Simulation summary

- Zn3HgS3Se (P3m1): Stillinger-Weber (force field) (remark: without LO-TO splitting) maximum zone-center phonon frequency (no LO-TO splitting) 454 cm^-1
- WTe2, sheet, -0.8% biaxial strain in its plane: WC DOS near EF (about ±0.2 eV) 0.176 states/eV per atom
- Ti3FeBi5O15 (Cm): PBE+U largest local magnetic moment (spin contribution) 4.330 Bohr magnetons
- ordered Sn0.5Si0.5O2 (Cmmm), cell parameters taken from SnGeO4: HSE06@PBE calculated smallest direct gap 2.650 eV
- In6MoTa (P4/mmm): SevenNet-l3i5 (machine-learned potential) (remark: without LO-TO splitting) maximum zone-center phonon frequency (no LO-TO splitting) 148 cm^-1
- CdSiN2 (P-6m2): MACE-MPA-0 (machine-learned potential) volume per atom 14 Å3/atom
- Ge3N4 (P31c), -2.4% biaxial strain in the (0001) plane: r2SCAN min. optical phonon freq. at Γ (imag. as negative) 115.0 cm^-1, mean electronic dielectric constant ε∞ 4.714, directionally averaged long-wavelength refractive index 2.171, signed birefringence (nε − nω) 0.041 [experiment: unstrained Ge3N4 (Fd-3m): refractive index 2.4 (Brillouin scattering combined with laser ultrasonics)]
- ordered Sn0.4Si0.6O2 (C2), cell parameters taken from Ge2Si3O10: r2SCAN calculated band-gap energy 4.1 eV
- Hf3ZrO8 (Amm2): PBEsol volume per atom 11 Å3/atom
- Bi2FeAlO6 (R3), +3% uniaxial strain along [0001]: PW91 largest local magnetic moment (spin contribution) 3.879 Bohr magnetons
- ordered AlP0.25As0.75 (Pmm2): PBEsol (remark: doubtful) total (electronic + ionic) dielectric constant 11
- WS2, 2D form, +1.6% equibiaxial in-plane strain: PET-OMat-S (machine-learned potential) min. optical phonon freq. at Γ (imag. as negative) 283.0 cm^-1